Cu2NiO2 (R-3m) was studied in HISS (remark: doubtful: it relaxed to a cell whose proportions differ from the given one's by over 8%), where its average volume per atom equals 9.9 Å^3/atom.
orthorhombic OsB2 (Pmmn) (+1% biaxial strain in the (001) plane) was studied in TPSS, where its average volume per atom equals 9.3 Å^3/atom. When unstrained OsB2 (Pmmn) is measured, the volume is 9.18 Å³/atom (diffraction).
Within SG4, Bi2S2Te (I4/mmm, No. 139) is found to have an average volume per atom of 26.4 Å^3/atom.
ZrVAg (P4/nmm, No. 129) (pressure: 5 GPa) was studied in AM05, where its average volume per atom equals 16.6 Å^3/atom.
LiInAs (P-3m1, No. 164) was studied in PBEsol+D3(BJ), where its average volume per atom equals 21.9 Å^3/atom.
Ag3AsS4 (Pmn2_1, No. 31) was studied in HSE06, where its average volume per atom equals 23.1 Å^3/atom. When Ag3AsS4 (Pmn21) is measured, the volume is 22.33 Å³/atom (diffraction).
In2Sc3N5 (C2/m, No. 12) was studied in LC-ωPBE, where its average volume per atom equals 11.6 Å^3/atom.
Within SevenNet-0 (machine-learned potential), SrCaI2Br2 (P-1, No. 2) is found to have an average volume per atom of 37.3 Å^3/atom.
Within r2SCAN+rVV10, MoPtS2Te2 (P3m1, No. 156) is found to have an average volume per atom of 23.1 Å^3/atom.
Ga5PBi2Sb2 (R3m, No. 160) was studied in PET-OMAD-S (machine-learned potential), where its average volume per atom equals 27.9 Å^3/atom.
MgNbVO2F8 (Cm, No. 8) (+2.4% uniaxial deformation along [100]) was studied in LDA+U, where its average volume per atom equals 13.5 Å^3/atom.
Within BEEF-vdW, Co2PtNiAl2 (P4mm, No. 99) is found to have an average volume per atom of 12.4 Å^3/atom.